{"compound": "Bi2 Mg1 O4", "space_group": "C2/m", "method": "r2SCAN meta-GGA", "magnetic moment [μB per atom]": 0.00}
{"compound": "antiperovskite Ca3PbO", "experiment": "volume = 22.77 Å³/atom (diffraction)", "method": "r²SCAN+rVV10", "V/N [Å³/atom]": 22.4}
{"compound": "Re1 Si1 Ta1(101) surface", "space_group": "Pnma", "method": "r²SCAN+rVV10", "workfunction [eV]": 4.65}
{"compound": "Co4 Ge1 Mn3", "space_group": "Im-3m", "method": "r2SCAN meta-GGA", "shear elastic modulus [GPa]": 117, "Young's modulus of elasticity [GPa]": 297}
{"compound": "Co1 Cr1 Hf1(013) surface", "space_group": "Amm2", "method": "r2SCAN meta-GGA", "specific surface energy [J/m^2]": 2.37}
{"compound": "Cd2 Se3 Zn1(010) surface", "space_group": "Imm2", "method": "r²SCAN+rVV10", "semi-local DFT electron affinity (EA) [eV]": 4.62, "ionisation energy I at the semilocal level [eV]": 5.87}
{"compound": "Gd2In3Sn3", "space_group": "Pmmm", "method": "r²SCAN+rVV10", "magnetic moment [μB per atom]": 0.00}
{"compound": "Cr7 Mg16 N24 Sb1", "space_group": "Pm", "method": "r2SCAN meta-GGA", "formation energy per atom [eV per atom]": -0.81}
{"compound": "Tl2Te3 (dithallium tritelluride)", "space_group": "C2/c", "experiment": "formation enthalpy = -90.2 kJ/mol (at 298 K, by electromotive force measurements)", "method": "r2SCAN meta-GGA", "formation energy per atom [eV per atom]": -0.23}
{"compound": "tetragonal tungsten monoboride", "experiment": "formation enthalpy = -71.1 kJ/mol (tetragonal, 298 K)", "method": "DFT (PBEsol)", "formation energy per atom [eV per atom]": -0.43}
{"compound": "Ba3 Ca1 Zn2", "space_group": "P4mm", "method": "DFT (PBEsol)", "shear elastic modulus [GPa]": 12, "Young's modulus of elasticity [GPa]": 29}
{"compound": "B24 Ca12 Hf1 O72 Ti11", "space_group": "P-1", "method": "r2SCAN meta-GGA", "V/N [Å³/atom]": 10.5}
{"compound": "Hf3Co", "space_group": "Cmcm", "system": "(010) surface, no spin", "method": "DFT (PBEsol)", "workfunction [eV]": 4.19}
{"compound": "Be1 Nb48 Si15(011) surface", "space_group": "P1", "method": "r2SCAN meta-GGA", "specific surface energy [J/m^2]": 2.51}
{"compound": "Sn4TeSe3", "space_group": "Pm", "system": "(001) surface", "method": "r²SCAN+rVV10", "specific surface energy [J/m^2]": 0.26}
{"compound": "Ge1 Hf3", "space_group": "P4_2/n", "method": "r2SCAN meta-GGA", "Wulff shape elongation": 1.02, "particle flatness (Wulff model)": 1, "fraction of the Wulff shape covered by the predominant {hkl} family [%]": 19, "area-averaged γ of the equilibrium crystal shape (ECS) [J/m^2]": 1.999, "formation energy of a 5 nm nanoparticle [eV per atom]": -0.207, "Wulff shape sphericity Ψ": 0.97}
{"compound": "Zr2TiSiO8", "space_group": "P2", "method": "r2SCAN meta-GGA", "V/N [Å³/atom]": 10.6}
{"compound": "Ba2 Li2 Se3", "space_group": "R-3m", "method": "r²SCAN+rVV10", "V/N [Å³/atom]": 28.6}
{"compound": "Ag2 Bi2 Ca1", "space_group": "P4/nmm", "method": "r²SCAN+rVV10", "ρ [g/cc]": 8.28, "decomposition energy (negative if stable) [meV per atom]": 128, "E_coh per atom [eV per atom]": 2.99, "density of states at the Fermi level [per eV per atom]": 0.23}
{"compound": "NiIr8", "space_group": "I4/mmm", "method": "r2SCAN meta-GGA", "magnetic moment [μB per atom]": 0.00}
{"compound": "Ba7ZnW8O32", "space_group": "P1", "method": "r2SCAN meta-GGA", "shear elastic modulus [GPa]": 23, "Young's modulus of elasticity [GPa]": 60}
{"compound": "Br1 S1 Y1", "space_group": "Pmmn", "method": "optB86b-vdW", "magnetic moment [μB per atom]": 0.00}
{"compound": "K2 Se3 Te1", "space_group": "P2_1/c", "method": "r²SCAN+rVV10", "calculated VBM–CBM gap [eV]": 1.98}
{"compound": "Cd2 P4 Si1 Sn1", "space_group": "I-4", "method": "r2SCAN meta-GGA", "ρ [g/cc]": 4.41, "decomposition energy (negative if stable) [meV per atom]": 4, "E_coh per atom [eV per atom]": 3.18}